{"formula": "lead monoselenide", "case": "atomically thin sheet", "xc": "rVV10", "electron effective mass [m0]": 0.13}
{"formula": "SnGe2O6", "sg": "C222", "xc": "DFT-PBE", "remark": "doubtful: it includes the strain energy of another functional's geometry", "ΔHf [eV/atom]": -1.37}
{"formula": "Al2SeS", "sg": "P3m1", "xc": "PBE+D3(BJ)", "average volume per atom [Å3/atom]": 22.9}
{"formula": "AlB3Sb4", "sg": "P-6m2", "xc": "PBE+D3(BJ)", "average volume per atom [Å3/atom]": 22.1}
{"formula": "zinc blende SiGe", "xc": "PW91", "computed band gap [eV]": 0.62, "measured": "Si0.5Ge0.5 (alloy, amorphous): optical gap = 1.43 eV (film, hydrogenated a-Si,Ge:H, about 50 at.% Ge, magnetron sputtered, Tauc plot)"}
{"formula": "Hg2CuTi-type Mn2CoGe", "case": "+0.5% uniaxial strain parallel to [001]", "xc": "SCAN", "remark": "doubtful", "magnetic moment [μ_B/atom]": 0.75, "measured": "unstrained Mn2CoGe (F-43m): saturation moment per atom = 0.7475 μB (polycrystal, 5 K, SQUID)"}
{"formula": "alpha-rhombohedral elemental boron", "case": "+3% uniaxial strain parallel to [1-100]", "xc": "DFT-PBEsol", "average volume per atom [Å3/atom]": 7.3, "measured": "unstrained B (R-3m): volume = 7.32 Å³/atom (diffraction)"}
{"formula": "lanthanum yttriate", "sg": "P-3m1", "case": "(10-10) biaxial strain, ε∥ = +1%, ε⊥ = 0", "xc": "HSE06@PBE", "computed lowest direct bandgap [eV]": 5.754}
{"formula": "In3AlAsSb3", "sg": "Pmm2", "xc": "DFT-PBE", "average volume per atom [Å3/atom]": 33.1}
{"formula": "NbW3Se6Te2", "sg": "Pm", "case": "-1.6% uniaxial strain parallel to [010]", "xc": "PBE+D3(BJ)", "strain energy [meV atom⁻¹]": 3.051, "longitudinal stress in uniaxial tension (+) or compression (−) [GPa]": -2.753}
{"formula": "lead tin tetrafluoride", "sg": "C222_1", "case": "(010) biaxial strain, ε = -1%", "xc": "DFT-r2SCAN", "average volume per atom [Å3/atom]": 17.2}
{"formula": "SnSi2GeO8", "sg": "C2", "xc": "DFT (LDA)", "computed lowest direct bandgap [eV]": 3.299}
{"formula": "Pd5Hg", "sg": "P3m1", "case": "(11-20) biaxial strain, ε = -0.5%", "xc": "DFT-PBE", "strain perpendicular to the (11-20) plane [%]": 0.741}
{"formula": "Hf2SSe3", "case": "sheet", "xc": "DFT-HSE06", "ionization potential [eV]": 6.02}
{"formula": "Pb3Zn3S5Se", "sg": "P3m1", "case": "on the lattice of Hg3Zn3S5Se", "xc": "DFT-PBEsol", "electron effective mass [m0]": 0.50}
{"formula": "In3SbAs2", "sg": "Imm2", "xc": "DFT-PBE", "average volume per atom [Å3/atom]": 32.1}
{"formula": "Cr2AsBr", "sg": "P3m1", "case": "at 4 GPa", "xc": "DFT (LDA)", "magnetic moment [μ_B/atom]": 0.28}
{"formula": "19H-carborundum", "case": "+4.5% uniaxial strain parallel to [0001]", "xc": "SCAN", "computed lowest direct bandgap [eV]": 3.431, "measured": "unstrained SiC (3C, F-43m): smallest direct gap = 6.0 eV (298 K)"}
{"formula": "YAlN2", "sg": "R-3m", "xc": "DFT-PBE", "remark": "without LO-TO splitting", "top zone-centre optical mode [cm⁻¹]": 609}
{"formula": "zirconium(IV) oxide", "sg": "C2/m", "xc": "DFT-PBEsol", "remark": "doubtful", "hole effective mass mh* harmonically averaged over directions [m0]": 3.432}
{"formula": "MgZnSi2O6", "sg": "Cm", "xc": "HSE06@PBE", "computed band gap [eV]": 5.61}
{"formula": "cuprite (red copper oxide)", "case": "(001) biaxial strain, ε = -1.2%", "xc": "rigid-ion Morse (force field)", "lowest zone-centre optic mode frequency (negative when imaginary) [cm⁻¹]": -35.55}
{"formula": "HfTiSi2", "sg": "P2_1/m", "case": "-0.8% uniaxial strain parallel to [001]", "xc": "DFT-PBEsol", "cell parameter a [Å]": 5.106, "lattice parameter b [Å]": 3.697, "c [Å]": 6.620, "ρ [g/cc]": 7.511, "mean nearest-neighbour (NN) spacing [Å]": 2.517, "shortest Ti nearest-neighbour distance [Å]": 2.575}
{"formula": "Co2PtPd", "sg": "Cmmm", "case": "ferromagnetically ordered", "xc": "DFT-PBE", "average volume per atom [Å3/atom]": 13.4}